DFT results

Compound & Symmetry & System & Functional & Remark & Result & experiment \\
\hline
ordered Cs$_{0.5}$K$_{0.5}$Cl & No. 166 & at 2 GPa & GW (G₀W₀@PBEsol) & - & calculated smallest direct gap 7.858 eV & - \\
GaTe & - & 2D sheet & DFT (PBE) & - & electron affinity 3.9 eV & - \\
TaV2Ga2 & P4/mbm & - & DFT (PBE) & - & lattice constant a 6.826 Å; lattice constant c 3.239 Å & - \\
ordered PdGe$_{0.5}$Si$_{0.5}$ & No. 26 & +3% biaxial strain in the (001) plane, other dimensions held & DFT (PBEsol) & - & mean distance to the nearest neighbour 2.472 Å; shortest distance from Si to its first shell of neighbours 2.431 Å; longest distance from Si to its first shell of neighbours 2.936 Å & - \\
CuSnO$_2$ & No. 99 & - & r2SCAN+D3(BJ) & - & density of states within about 0.2 eV of the Fermi level 0.374 states/eV per atom; mean Fermi velocity 3.784 10⁵ m/s & - \\
HfSnSi2O8 & Cmmm & - & PBE0@PBE & - & calculated band gap 5.5 eV & - \\
alpha-cristobalite GeO$_2$ & - & -1.2% biaxial strain in the (001) plane & PBE+D3(BJ) & - & calculated band gap 3.1 eV & unstrained GeO2 (rutile, P42/mnm): band gap = 4.6 eV (single crystal, spectroscopic ellipsometry) \\
ZrNiSi$_2$ & No. 25 & - & SCAN & - & density of states within about 0.4 eV of the Fermi level 0.375 states/eV per atom & - \\
FeNiB & No. 69 & -3% biaxial strain in the (010) plane & WC & - & magnetic moment 0.6 μB per atom & - \\
HfSSe & No. 6 & -0.5% biaxial strain in the (001) plane & PBE+D3(BJ) & doubtful: the gap is so narrow that the bands may be inverted & hole mass (harmonic mean over directions) 0.262 m_e & - \\
ordered ZnS$_{0.5}$Se$_{0.5}$ & No. 156 & - & r2SCAN meta-GGA & - & hole mass (harmonic mean over directions) 0.434 m_e & - \\
ordered PbS$_{0.5}$Te$_{0.5}$ & No. 6 & - & DFT (PBE) & - & volume 33 Å³ per atom & - \\
ordered RuGe$_{0.5}$Si$_{0.5}$ & No. 4 & - & SevenNet-l3i5+D3(BJ) (machine-learned potential) & - & volume 13 Å³ per atom & - \\
Sr$_2$ZrNbO$_6$ & No. 87 & -1.2% biaxial strain in the (100) plane & CHGNet 0.3.0 (machine-learned potential) & - & volume 14 Å³ per atom & - \\
InGaAl2Sb4 & P3m1 & - & PET-MAD-S 1.6 (machine-learned potential) & - & shear modulus (Hill average) 25.83 GPa; Young's modulus (Hill average) 65.80 GPa; elastic constant C11 87.10 GPa; elastic constant C12 33.40 GPa; elastic constant C13 23.51 GPa; elastic constant C33 101.0 GPa & - \\
Pd$_6$GeSi$_2$ & No. 189 & - & MACE-MPA-0 (machine-learned potential) & - & lowest optical phonon at the zone centre (negative if imaginary) 27.64 cm⁻¹ & - \\
ordered ZnCl$_{1.5}$Br$_{0.5}$ & No. 156 & - & PBE0@PBE & - & calculated smallest direct gap 5.242 eV & - \\
Hg$_3$S$_2$Se & No. 8 & - & DFT (PBEsol) & - & calculated band gap 0.0 eV & - \\
ScCu$_2$InO$_4$ & No. 10 & - & SevenNet-0 (machine-learned potential) & - & lowest optical phonon at the zone centre (negative if imaginary) 35.06 cm⁻¹ & - \\
LuAlO$_3$ & No. 74 & +4.5% shear strain between [100] and [010] & DFT (PBEsol) & - & electron effective mass 0.61 electron masses & - \\
B$_2$PN & - & 2D sheet, +1.5% biaxial strain in its plane & HSE03 & - & electron affinity 2.9 eV & - \\
RbBiO$_2$ & No. 15 & - & DFT (PBE) & - & volume 23 Å³ per atom & - \\
PbCaHfSnO6 & F-43m & - & DFT (PBEsol) & - & formation energy -2.4 eV per atom & - \\
Ti$_3$Bi & No. 194 & -2% biaxial strain in the (0001) plane & AM05 & - & density of states within about 0.2 eV of the Fermi level 1.571 states/eV per atom & - \\